Formula	Symmetry	Theory	Result	measured
yttrium bromide	Fddd	r2SCAN+D4	calculated Eg^dir 4.22 eV	-
MnRb2Se2	Ibam	HSE	calculated Eg^dir 3.20 eV	-
scheelite-type LuVO4	I41/a	HSE	calculated Eg^dir 4.18 eV	LuVO4 (I41/amd): band gap = 3.76 eV (optical absorption)
kieserite-type CoSO4·H2O	-	r²SCAN	calculated Eg^dir 1.78 eV	-
silver selenide	P42/m	HSE	calculated Eg^dir 2.14 eV	Ag2Se (P212121): band gap = 0.15 eV
FeCa4O5	R-3m	r2SCAN+U	calculated Eg^dir 3.03 eV	-
BeRb4P2	R-3m	HSE	calculated Eg^dir 1.75 eV	-
Mn2CaSb2	I41md	HSE	calculated Eg^dir 1.05 eV; density 4.80 g/cm3	-
C3H3S2Br	Fmm2	r2SCAN+D4	calculated Eg^dir 1.60 eV	-
thallium iodide	I4/m	HSE	calculated Eg^dir 3.25 eV	TlI (Cmcm): band gap = 2.8 eV
tetragonal double perovskite GaSr2SbO6	-	HSE	calculated Eg^dir 3.24 eV	-
FeNF3	I41md	r2SCAN+U	calculated Eg^dir 3.51 eV	-